Computed values

HSE run on bismuth oxyselenide (I4/mmm) finished: calculated energy gap = 1.10 eV
r²SCAN run on Th2FeRuC2H2 (Pmmm) finished: calculated energy gap = 0.00 eV
HSE run on As2LaLi3 (P-3m1) finished: calculated energy gap = 0.86 eV
HSE run on Cl3CuSn (R-3c) finished: calculated energy gap = 3.02 eV
SCAN run on Al2Na26P6Te7 (P-3) finished: calculated energy gap = 1.35 eV
r2SCAN+rVV10 run on As4I2O12Sr3 (P-3) finished: calculated energy gap = 3.05 eV
r²SCAN run on LaAlSi (I41md) finished: calculated energy gap = 0.00 eV
HSE run on α-Sr2VO4 (I4/mmm) finished: calculated energy gap = 2.41 eV [observed: Sr2VO4 (I4/mmm): band gap 0.2 eV (film, optical conductivity)]
r2SCAN+rVV10 run on Hg2Se (P-3m1) finished: calculated energy gap = 0.00 eV
r²SCAN run on Mg2IrO4 (Imma), no spin finished: calculated energy gap = 0.00 eV
HSE run on vacancy-ordered double perovskite I6Rb2Zr (Fm-3m) finished: calculated energy gap = 2.54 eV
r2SCAN+rVV10 run on Zr2MoO7 (P4/mbm) finished: calculated energy gap = 0.80 eV
r2SCAN+U+rVV10 run on Ge3MoO6 (P-1) finished: calculated energy gap = 2.88 eV
r2SCAN+rVV10 run on BiS5Sb2 (C2/m) finished: calculated energy gap = 0.80 eV
HSE run on tetragonal barium dioxide finished: calculated energy gap = 3.82 eV
r2SCAN+rVV10 run on GeS3Se (P1) finished: calculated energy gap = 1.51 eV